Simulation summary

r²SCAN predicts that ordered Sn₀.₅Ge₀.₅Se (space group P4/mmm) has a volume per atom of 25 A^3/atom.

LDA predicts that zirconium(III) nitride (space group P6₃/mmc) (+1.5% biaxial strain in the (0001) plane) has a volume per atom of 12 A^3/atom. When unstrained ZrN (Fm-3m) is measured, the volume is 11.99 Å³/atom (diffraction).

PBE gives ordered Sn₀.₂₅Si₀.₇₅O₂ (space group Fmm2) (at 3 GPa) a volume per atom of 20 A^3/atom.

rigid-ion Morse (force field) gives anatase-type ZrO2 (space group I41/amd) (+1.5% uniaxial strain along [001]) a volume per atom of 14 A^3/atom. Measurements on unstrained ZrO2 (P21/c) find a volume of 11.70 Å³/atom (diffraction).

vdW-DF2 predicts that ZrTiVN (space group P-6m2) (-1% biaxial strain in the (0001) plane) has a volume per atom of 15 A^3/atom.

PET-OMat-S+D3(BJ) (machine-learned potential) predicts that Sn₂Ti₂S₇Se (space group P3m1) has a volume per atom of 21 A^3/atom.

MACE-MPA-0 (machine-learned potential) predicts that Co₂PtSi₆ (space group Immm) has a volume per atom of 14 A^3/atom.

PBEsol predicts that Ta₃CB₂ (space group Amm2) has a volume per atom of 12 A^3/atom.

PET-OMAD-S (machine-learned potential) predicts that PtPdTe₂Se₂ (space group Pm) has a volume per atom of 22 A^3/atom.

PBE predicts that Fe₂ZrSi₂ (space group I4/mmm) (+2.4% biaxial strain in the (001) plane) has a volume per atom of 14 A^3/atom.

PBEsol predicts that AgTaP₂ (space group R-3m) has a volume per atom of 17 A^3/atom.

r²SCAN predicts that PtSe (space group Fm-3m) has a volume per atom of 18 A^3/atom.

SevenNet-0 (machine-learned potential) gives CdZnSnO₄ (space group Pmma) (+1.6% biaxial strain in the (001) plane) a volume per atom of 14 A^3/atom.

SevenNet-l3i5 (machine-learned potential) gives IrBi2 (space group P21/c) a volume per atom of 26 A^3/atom.

RPBE gives zinc-blende beryllium selenide (space group F-43m) a volume per atom of 18 A^3/atom.

PBE predicts that GeCSi₂O₈ (space group C2) has a volume per atom of 12 A^3/atom.